Computed values

At the DFT-HSE06 level, SrZrSbPO8 (space group Cm, no. 8) shows a computed smallest valence-to-conduction band gap at the same k-point of 4.888 eV.
According to WC, AuCu7 (space group Fm-3m, no. 225) has an enthalpy of formation of 0.0 eV per atom.
At the DFT-r2SCAN level, Y6Ru4ZnCd (space group P4/mmm, no. 123) (at 3 GPa) shows a ΔV/V of -3.251 %.
According to DFT-HSE06, PbHgSe2 (space group I-42d, no. 122) has a computed smallest valence-to-conduction band gap at the same k-point of 1.982 eV and a directionally averaged hole effective mass (harmonic mean) of 0.845 m_e.
According to DFT-PBEsol, Ta3WSi3 (space group R3m, no. 160) has a volume per atom of 17 A^3/atom.
According to vdW-DF-C09, MgCd3Te4 (space group R3m, no. 160) has a directionally averaged hole effective mass (harmonic mean) of 0.209 m_e.
At the SevenNet-0 (machine-learned potential) level, MgBi2N (space group P63/mmc) shows an enthalpy of formation of 0.6 eV per atom.
At the DFT-HSE06 level, Mn2Ge (space group P63/mmc, no. 194) (spins ferromagnetic) shows a magnetic moment per atom of 2.2 Bohr magnetons per atom.
According to MACE-MPA-0 (machine-learned potential), LaAuO2 (space group Pnnm, no. 58) has a volume per atom of 17 A^3/atom.
According to rev-vdW-DF2, LiBiO2 (space group P21/m, no. 11) has a volume per atom of 15 A^3/atom. Measurements on LiBiO2 (Ibam) find a volume of 14.51 Å³/atom (diffraction).
At the DFT-r2SCAN level, TiV2NiSi2 (space group R-3m, no. 166) (-3% biaxial strain in the (0001) plane) (remark: doubtful: the average over energy may be far from the value at the Fermi level itself, and can even change the other way) shows a DOS near EF (about ±0.2 eV) of 0.798 states/eV per atom.
According to PET-OMat-S (machine-learned potential), AlGaSSe2 (space group P1, no. 1) has an enthalpy of formation of -0.7 eV per atom.
According to DFT-HSE06, Y4PtNi3 (space group I4/mmm) has a computed VBM–CBM gap of 0.0 eV.
According to DFT-r2SCAN, calcium fluoride (space group Fm-3m, no. 225) (-1% uniaxial strain along [111]) has a computed smallest valence-to-conduction band gap at the same k-point of 8.309 eV. Experimentally, unstrained CaF2 (Fm-3m) has a smallest direct gap of 12.1 eV (far-UV reflectance).
According to HSE06+D3, C6H4BClF3AsO2 (space group C2/c) has a volume per atom of 14 A^3/atom.
At the DFT-PBEsol level, NaFeAlH6 (space group P312, no. 149) shows a volume per atom of 9 A^3/atom.
At the PET-OMat-S (machine-learned potential) level, FePS (space group P21/c, no. 14) shows a GH of 136.7 GPa, a Young's modulus (Voigt–Reuss–Hill average) of 318.2 GPa, an isotropic Poisson ratio (VRH) of 0.164, a longitudinal sound speed in the polycrystalline material of 8.256 km/s, a speed of sound (shear waves, polycrystal) of 5.234 km/s and a ΘD (elastic) of 725.4 K.
At the SCAN level, KNiO6I (space group P312, no. 149) (remark: doubtful) shows a directionally averaged hole effective mass (harmonic mean) of 4.748 m_e.
At the DFT-r2SCAN level, Ti4MoSi3 (space group Cmmm) (at 6 GPa) shows a DOS near EF (about ±0.2 eV) of 0.797 states/eV per atom.
According to MS1, Na2ZrSeO6 (space group R-3, no. 148) (+2% biaxial strain in the (0001) plane, other dimensions held) has a strain energy of 7.485 meV atom⁻¹ and a direction-averaged in-plane stress σip (positive for tension) of 6.435 GPa.
At the r²SCAN+D3(BJ) level, C2H8IN (space group C2/m, no. 12) (at 3 GPa) shows a distance from H to its farthest first-shell neighbor of 1.086 Å and a ΔV/V of -15.83 %.
According to PET-OMAD-S (machine-learned potential), Hf2TlC MAX phase (-3% uniaxial strain along [0001]) has a volume per atom of 17 A^3/atom.
According to DFT-PBEsol, TiNbGaC (space group P-6m2, no. 187) has a volume per atom of 14 A^3/atom.
According to DFT-HSE06, In2Ti2Al3Sb7 (space group R3m, no. 160) has a computed VBM–CBM gap of 0.0 eV.